Crystal & Symmetry & System & Method & Remark & Result & measured \\
\hline
Ba$_{2}$CdBi$_{2}$ & Cmc2$_{1}$, #36 & - & PBEsol & - & atomic volume 38.4 Å^3/atom & - \\
Na$_{2}$PbGeTe$_{2}$Se$_{2}$ & Fmm2, #42 & - & r2SCAN+rVV10 & - & atomic volume 27.6 Å^3/atom & - \\
ZrAu & Pmma, #51 & - & HSE06 & - & N(E) within ~0.2 eV of E$_{F}$ 0.657 states/eV per atom; average electron speed at the Fermi level 4.738 10⁵ m/s & - \\
MgZnO$_{2}$ & R3m, #160 & biaxial ε$_{∥}$ = +1.2%, (10-10) plane & evGW0@r2SCAN & - & theoretical energy band gap 3.95 eV & MgZnO2 (alloy, P63mc): band gap = 4.5 eV (film) \\
Cu$_{2}$Ga$_{2}$Se$_{3}$S & C2, #5 & under an applied pressure of 4 GPa & HISS & - & theoretical smallest direct gap 2.395 eV & CuGaS0.5Se1.5 (alloy, I-42d) at ambient pressure: optical gap = 1.67 eV (absorption) \\
La$_{4}$Cu$_{3}$Zn & P4/mmm, #123 & under an applied pressure of 8 GPa & PBEsol & - & N(E) within ~0.2 eV of E$_{F}$ 1.069 states/eV per atom & - \\
PdCo$_{3}$Si$_{4}$ & R3, #146 & - & PBEsol & - & N(E) within ~0.2 eV of E$_{F}$ 0.432 states/eV per atom; G$_{Hill}$ 93.66 GPa; VRH Young's modulus 246.6 GPa; C$_{11}$ 350.1 GPa; C$_{12}$ 155.9 GPa; C$_{13}$ 159.0 GPa & - \\
BaRu$_{2}$C$_{2}$ & I4/mmm, #139 & - & LAK & doubtful: it includes the strain energy of another functional's geometry & formation energy from the elements 0.05 eV atom⁻¹ & - \\
Au$_{2}$HgCl$_{2}$Br$_{2}$ & C2, #5 & - & PET-OMAD-S+D3(BJ) (machine-learned potential) & without LO-TO splitting & ω$_{max}$(Γ) 316 cm^-1 & - \\
BaCa2Zn2 & Cmmm & - & PET-OMat-S (machine-learned potential) & - & lowest zone-centre optic mode frequency (negative when imaginary) 49.23 cm^-1 & - \\
HgZnSeS & Cc, #9 & -1.2% [010] uniaxial strain & HSE06 & - & atomic volume 24.2 Å^3/atom & - \\
NiPtF$_{6}$ & R-3, #148 & biaxial ε$_{∥}$ = -0.75%, (10-10) plane & HSE06 & - & c-axis lattice parameter 13.51 Å; crystallographic density D$_{x}$ 6.133 g cm⁻³; ⟨d$_{NN}$⟩ 1.941 Å; minimum distance from Pt to its nearest neighbors 1.931 Å; first-shell Pt bond distance (max.) 1.933 Å; (10-10) out-of-plane strain 0.669 % & unstrained NiPtF6 (LiSbF6 type, R-3): density = 6.35 g/cm³ (powder); unstrained NiPtF6 (R-3): a = 4.93, c = 13.68 Å (diffraction) \\
Mo$_{2}$IrSi$_{3}$ & P4/mmm, #123 & biaxial ε$_{∥}$ = +1%, (110) plane & HSE03 & - & lowest zone-centre optic mode frequency (negative when imaginary) 37.40 cm^-1 & - \\
InAlB$_{2}$P$_{4}$ & Pmm2, #25 & under an applied pressure of 10 GPa & HSE06 & - & first-shell B bond distance (max.) 2.023 Å; volumetric strain -7.466 % & - \\
Al$_{2}$Ir & C2/m, #12 & using the Al$_{2}$Cu cell parameters & r²SCAN & - & ⟨d$_{NN}$⟩ 2.546 Å; avg. NN distance at the Ir site (12 neighbors) 2.742 Å & - \\
Mg$_{2}$Zn$_{3}$SSe$_{4}$ & R3m, #160 & - & LDA & - & m$_{e}$* 0.12 m_e & - \\